Computed values

Compound; Space group; Case; Method; Average volume per atom [Å^3/atom]; observed
Sn5Si2C; P3m1, no. 156; at p = 8 GPa; GFN1-xTB (tight binding); 22; -
Mg2GeO4; Cmc2_1, no. 36; at p = 5 GPa; rigid-ion Morse (force field); 9; Mg2GeO4 (Fd-3m) at ambient pressure: volume = 10.01 Å³/atom (diffraction)
ordered Hf0.2Zr0.8; Immm, no. 71; +1% (010) biaxial strain; r²SCAN; 23; -
Mg3CdSSeTe2; Cm; at 1 GPa; LDA; 28; -